Calculated properties

## rock-salt CrN
GGA-PBE results
remark: not the ground state; doubtful
mean atomic volume: 9.1 Å3/atom
experimental value: volume = 8.92 Å³/atom (diffraction)

## Pb<sub>2</sub>Hf<sub>2</sub>N<sub>3</sub>F<sub>3</sub> [Pmmm]
GGA-PBE results
density: 9.506 g/cc
mean nearest-neighbor separation: 2.272 Å
unit cell dimension a: 4.111 Å
b: 4.244 Å
unit cell dimension c: 8.714 Å
avg. NN distance at the Hf site (6 neighbors): 2.142 Å

## SnSSe, sheet
HSE06 results
theoretical bandgap energy: 1.70 eV

## Mg2SnS4 [Pnma], +1.2% uniaxial strain along [010]
HSE06@PBE results
theoretical bandgap energy: 3.08 eV
experimental value: unstrained Mg2SnS4 (orthorhombic, Pnma): band gap = 2.05 eV (approximate)